Calculated properties

[DFT (PBEsol)] face-centered cubic Ru: near-Fermi-level density of states (DOS, window half-width ≈ 0.2 eV) = 1.051 states/eV per atom, average Fermi velocity = 6.939 10⁵ m/s, arithmetic mean of the Voigt and Reuss shear moduli = 204.5 GPa, polycrystalline Young's modulus (Hill) = 511.9 GPa, c11 = 522.7 GPa, c12 = 254.6 GPa; vs expt.: Ru (P63/mmc): shear modulus 191.1 GPa (single crystal, Hill average of measured single-crystal constants), Young's modulus 475.8 GPa (single crystal, Hill average of measured single-crystal constants)
[DFT (PBE)] ScVW [Imma] (remark: doubtful): near-Fermi-level density of states (DOS, window half-width ≈ 0.2 eV) = 1.729 states/eV per atom
[r2SCAN meta-GGA] Ti3Al5 [Pmmm], -1% uniaxial strain along [100]: near-Fermi-level density of states (DOS, window half-width ≈ 0.2 eV) = 0.517 states/eV per atom
[DFT (PBE)] CoFe3Te4 [P-4m2, No. 115], biaxially strained by -3% in the (001) plane: near-Fermi-level density of states (DOS, window half-width ≈ 0.2 eV) = 0.943 states/eV per atom, spin polarization P close to the Fermi level = -10.76 %, maximum site-projected spin moment = 1.980 Bohr magnetons
[DFT (PBE)] PdMoGe [P4/nmm, No. 129]: near-Fermi-level density of states (DOS, window half-width ≈ 0.2 eV) = 0.666 states/eV per atom, direction-averaged Drude plasma frequency = 5.519 eV, intraband plasma frequency ωp (E ∥ ab) = 6.246 eV, ħω_p,c = 3.654 eV, orientation-averaged ρλ product = 9.778 10⁻¹⁶ Ω m², basal-plane ρλ = 7.894 10⁻¹⁶ Ω m²
[DFT (PBEsol)] Ni3PdCo3Fe [P-4m2, No. 115], +2.4% [001] uniaxial strain, lateral dimensions fixed: near-Fermi-level density of states (DOS, window half-width ≈ 0.2 eV) = 1.154 states/eV per atom, spin polarization P close to the Fermi level = -71.37 %, maximum site-projected spin moment = 2.615 Bohr magnetons
[optB86b-vdW] Bh-ordered PtCo: near-Fermi-level density of states (DOS, window half-width ≈ 0.2 eV) = 1.022 states/eV per atom, average Fermi velocity = 3.601 10⁵ m/s, spin polarization P close to the Fermi level = -64.30 %, maximum site-projected spin moment = 1.879 Bohr magnetons; vs expt.: PtCo (P4/mmm): ordered moment 1.7 μB (powder, for Co, neutron diffraction)
[DFT (PBE)] A15 V3Si, biaxially strained by -3% in the (111) plane: near-Fermi-level density of states (DOS, window half-width ≈ 0.2 eV) = 1.320 states/eV per atom, ΔE vs. the undeformed cell = 21.43 meV atom⁻¹, average in-plane normal stress (+ tensile, − compressive) = -10.13 GPa
[DFT (PBEsol)] Pb2BaSrS6 [I-42m, No. 121] (remark: doubtful): near-Fermi-level density of states (DOS, window half-width ≈ 0.2 eV) = 0.053 states/eV per atom
[DFT (PBEsol)] AlCdZr4C2 [P-6m2, No. 187], biaxially strained by -0.75% in the (0001) plane: near-Fermi-level density of states (DOS, window half-width ≈ 0.2 eV) = 0.588 states/eV per atom
[DFT-LDA] SiGe [P63/mmc, No. 194]: near-Fermi-level density of states (DOS, window half-width ≈ 0.2 eV) = 0.364 states/eV per atom, arithmetic mean of the Voigt and Reuss shear moduli = 30.48 GPa, polycrystalline Young's modulus (Hill) = 81.74 GPa, relative energy E_rel (reference: P3m1 structure) = 271.4 meV atom⁻¹, Voigt-Reuss-Hill Poisson ratio ν_VRH = 0.341, vL (polycrystal) = 5.121 km s⁻¹
[PW91] AgMo3 [Cmmm]: near-Fermi-level density of states (DOS, window half-width ≈ 0.2 eV) = 0.691 states/eV per atom, average Fermi velocity = 5.633 10⁵ m/s